Simulation summary

- CdHgZnTe3 (P3m1), (11-20) surface, 9.0 Å film: GGA-PBEsol E<sub>vac</sub> − E<sub>VBM</sub> 5.13 eV
- 3R-WS2 (R3m), sheet, 2 layers: HSE06@PBE (remark: doubtful) E<sub>vac</sub> − E<sub>VBM</sub> 5.41 eV [measured: WS2 (R3m): ionisation energy = 5.74 eV (film, 1 layer)]
- CdHgZnS3 (Cm), (010) surface, 4.1 Å film: PBE+D3 E<sub>vac</sub> − E<sub>VBM</sub> 5.77 eV
- platinum(IV) oxide (PtO<sub>2</sub>) (P6<sub>3</sub>mc), atomically thin sheet, 2 ML: vdW-DF-cx E<sub>vac</sub> − E<sub>VBM</sub> 7.07 eV
- molybdic oxide-II, atomically thin sheet, 2 ML: r2SCAN+rVV10 E<sub>vac</sub> − E<sub>VBM</sub> 8.84 eV [measured: MoO3 (Pnma): ionisation energy = 9.5 eV]
- rock-salt silver(I) chloride (Fm-3m), (110) surface, thickness t = 9.6 Å: PBE+D3 E<sub>vac</sub> − E<sub>VBM</sub> 5.43 eV [measured: AgCl (Fm-3m): ionisation energy = 6 eV (photoemission threshold)]
- zinc-blende aluminum nitride, (110) surface, thickness t = 10.9 Å: WC E<sub>vac</sub> − E<sub>VBM</sub> 5.63 eV [measured: AlN (P63mc): ionisation energy = 9.5 eV (air-exposed epitaxial film, unchanged after sputter and anneal, synchrotron ARUPS)]
- AlGaInN<sub>3</sub> (P3m1), (11-20) surface, thickness t = 6.6 Å: HSE06@PBE E<sub>vac</sub> − E<sub>VBM</sub> 6.28 eV
- GeS<sub>3</sub>Sn<sub>4</sub>Te<sub>2</sub> (R3m), (010) surface, thickness t = 8.3 Å: LDA E<sub>vac</sub> − E<sub>VBM</sub> 4.80 eV
- orthorhombic germanium monosulfide (Pnma), atomically thin sheet, 5 ML: PBE+rVV10L E<sub>vac</sub> − E<sub>VBM</sub> 4.88 eV [measured: GeS (orthorhombic layered, Pnma): ionisation energy = 5.74 eV (XPS)]
- tetrarooseveltite (bismuth(III) arsenate), (001) surface, thickness t = 8.9 Å: HSE06@PBE E<sub>vac</sub> − E<sub>VBM</sub> 8.30 eV
- Hg<sub>2</sub>SSe (P3m1), (11-20) surface, thickness t = 6.4 Å: GGA-PBEsol E<sub>vac</sub> − E<sub>VBM</sub> 5.67 eV